Simulation summary

- hexagonal RaGe4O9 (P-6c2): HSE06 calculated direct gap Eg^dir 4.88 eV, calculated band gap with SOC 4.77 eV
- trigonal Ca7Mg2Sb2Te6 (P-3m1): HSE06 calculated direct gap Eg^dir 2.61 eV, calculated band gap with SOC 1.51 eV
- rhombohedral RbBO2 (R-3c): r²SCAN calculated direct gap Eg^dir 4.56 eV
- orthorhombic Cu2CdGeS4: HSE06 calculated direct gap Eg^dir 1.67 eV, calculated band gap with SOC 1.66 eV [expt.: band gap = 2.05 eV (orthorhombic wurtzite-like, quoted from earlier experiment), band gap = 2.05 eV (orthorhombic)]
- rhombohedral KAcTe2 (R-3m): HSE06 calculated direct gap Eg^dir 2.98 eV, calculated band gap with SOC 2.20 eV
- Gd2WO6 (P212121): HSE06 calculated direct gap Eg^dir 4.95 eV
- K3AgSe (Pnma): HSE06 calculated direct gap Eg^dir 1.86 eV, calculated band gap with SOC 1.84 eV
- La2Cd2PdO7 (C2): HSE06 calculated direct gap Eg^dir 2.90 eV, calculated band gap with SOC 2.81 eV